Calculated properties

Experimentally, Pd2Si (P-62m) has a plasma energy of 2.8 eV (Drude fit to optical constants). Within r²SCAN, Pd2Si (space group P4/nmm) is found to have a plasma frequency of 3.66 eV, a r.m.s. Fermi speed of 7.73 ×10⁵ m/s, a ρ_0λ product of 29.4 ×10⁻¹⁶ Ω m², a lowest plasma frequency ω_p of 3.41 eV, a maximum plasma frequency of 3.78 eV and a ρλ product along the best axis of 27.1 ×10⁻¹⁶ Ω m².